DFT results

monoclinic TiOF$_2$ (C2, monoclinic) / r2SCAN / computed energy gap 2.87 eV; vs experimental value: TiOF2 (cubic, Pm-3m): band gap 2.97 eV (powder, UV-Vis diffuse reflectance)
rhombohedral W$_2$SnBa$_4$O$_{12}$ (R-3m, rhombohedral) / PBEsol / static dielectric constant 26.1
cubic Ag$_3$Li$_9$Sb$_4$ (P-43m, cubic) / r2SCAN / theoretical density 5.05 g/cc / E$_{hull}$ (compound itself excluded from the hull) 3 meV per atom / cohesive energy per atom 2.62 eV per atom
rhombohedral LiGeBr$_3$ (R-3, rhombohedral) / PBE / magnetization M 0.00 μ_B/atom
Ba2PdH6 (Fmmm) / r2SCAN / magnetization M 0.00 μ_B/atom
YThSe2 (R-3m) / r2SCAN / hyperbolic bandwidth 0.00 eV / C* 16 / color coordinate L* 75 / CIELAB a* 9 / b* 13 / lowest of the three principal plasma energies 5.13 eV
tetragonal WOBr$_4$ (I4, tetragonal) / r²SCAN+rVV10 with independent particles and HSE06's gap / electronic contribution to the relative permittivity at the independent-particle level 7.03 / difference in optical absorption threshold between polarizations 0.39 eV / theoretical maximum solar cell efficiency for a film 500 nm thick 26.8 % / optical absorption coefficient α at 589 nm 17.24 per μm
cubic SnLu$_3$C (Pm-3m, cubic) / r2SCAN / magnetization M 0.00 μ_B/atom
orthorhombic TaNd$_3$O$_7$ (Cmc2$_1$, orthorhombic), temperature: 300 / Boltzmann equation in r²SCAN / average κ$_L$ (r2SCAN, 300 K) 2.39 W m⁻¹ K⁻¹ / κ$_{lat}$ along the lowest-conductivity axis (T = 300 K, BTE, r²SCAN) 1.86 W m⁻¹ K⁻¹ / highest-to-lowest directional ratio of lattice thermal conductivity κ$_l$ at 300 K obtained by solving the BTE with r2SCAN force constants 1.71 / mean fractional phonon linewidth ⟨Γ/ω⟩ at T = 300 K from r²SCAN 3.8 % / r2SCAN BTE coherent share of κ$_{lat}$ at 300 K 24 %
orthorhombic PdBa$_2$Te$_4$ (Immm, orthorhombic) / PBEsol / volume 35.7 A^3/atom
tetragonal Sn$_2$Li$_2$Na (I4/mmm, tetragonal) / r2SCAN / theoretical density 4.25 g/cc / E$_{hull}$ (compound itself excluded from the hull) 51 meV per atom / cohesive energy per atom 2.45 eV per atom / N(E$_F$) 0.28 per eV per atom
Hf5CuSb3 (P63/mcm) / r²SCAN+rVV10 / heat of formation -0.58 eV per atom
LiHS (P4/nmm) / r2SCAN / magnetization M 0.00 μ_B/atom
orthorhombic CaI$_3$SCN (Pmn2$_1$, orthorhombic) / HSE06 / computed min. direct gap 1.75 eV
δ-AlO$_2$H (Pmn2$_1$, orthorhombic) / r²SCAN+rVV10 / theoretical density 3.56 g/cc / E$_{hull}$ (compound itself excluded from the hull) 22 meV per atom / cohesive energy per atom 5.47 eV per atom; vs experimental value: density 3.533 g/cm³ (δ)
orthorhombic InLa$_3$S$_6$ (Pnn2, orthorhombic) / r2SCAN / theoretical density 4.93 g/cc / cohesive energy per atom 5.29 eV per atom; vs experimental value: InLa3S6 (InLa3S6 type, P21212): density 5.2 g/cm³ (single crystal, directly measured density)